First-principles data

According to DFT-PBE, SrPbTi2O6 (space group I-42m) (+2.25% biaxial strain in the (110) plane) has a volume of 13 Å³ per atom.
At the PBE+U level, NaSiVO5 (space group C2/c) shows a largest spin moment on one atom of 0.000 μB.
According to DFT-PBE, SnGe2 (space group P6/mmm) has a volume of 22 Å³ per atom.
According to DFT-r2SCAN, Li8Cu3Co2O10 (space group Cm) has a largest spin moment on one atom of 1.780 μB.
According to DFT-PBEsol, B1 InSb (+1% biaxial strain in the (001) plane) has a lowest optical phonon at the zone centre (negative if imaginary) of 95.88 cm⁻¹.
At the PET-OMat-S (machine-learned potential) level, BaSi (space group Cmcm) shows a volume of 32 Å³ per atom. Experiment gives it a volume of 30.97 Å³/atom (diffraction).
According to DFT-PBE, Mg3Zn2O5 (space group R-3m) (+1.5% uniaxial strain along [0001]) has a theoretical band gap of 2.1 eV.
At the PET-OMAD-S (machine-learned potential) level, Tl2TaNbS5O (space group Pmmm) (at 1 GPa) shows a volume of 21 Å³ per atom.
At the DFT-PBEsol level, KNbO3 (space group P4mm) (-2.25% uniaxial strain along [110], other dimensions held) shows a mean electron effective mass of 0.39 electron masses.
According to PET-OMat-S (machine-learned potential), HfWO5 (space group Pm) has a shear modulus (Hill average) of 62.49 GPa and a Young's modulus (Hill average) of 160.0 GPa.
According to DFT (LDA), W4SSe7 (space group P3m1) (-3% uniaxial strain along [11-20], other dimensions held) (remark: doubtful) has a mean electron effective mass of 0.44 electron masses.
According to DFT (LDA), ZrMoTe4 (space group P-6m2) (+4.5% biaxial strain in the (0001) plane, other dimensions held) has an energy relative to the unstrained cell of 40.50 meV/atom and a mean in-plane stress, positive in tension of 5.120 GPa.